Calculated properties

Experiment gives unstrained Al2Se3 (defect wurtzite, P63mc) a band gap of 3.1 eV (300 K). When orthorhombic Al₂Se₃ in Pna2₁, no. 33 (-1.6% strain applied along the [100] axis) is calculated with TPSSh, the calculated smallest direct gap is 1.935 eV.
We ran DD-r²SCANH on monoclinic BiMn₂Na₃O₆ in C2, no. 5 ((001) plane strained biaxially by +2.25%) and found that its calculated smallest direct gap is 2.669 eV and its largest spin moment on one atom is 3.783 μB.
We ran DFT (PBEsol) on tetragonal SnHfO₄ in P-4m2, no. 115 (under 3 GPa) and found that its calculated smallest direct gap is 2.116 eV.
As measured, unstrained HfO2 (monoclinic, P21/c) has a smallest direct gap of 5.61 eV (powder, 300 K, diffuse reflectance). We ran DFT (PBEsol) on orthorhombic-I HfO₂ (+1% strain applied along the [100] axis) and found that its calculated smallest direct gap is 4.353 eV.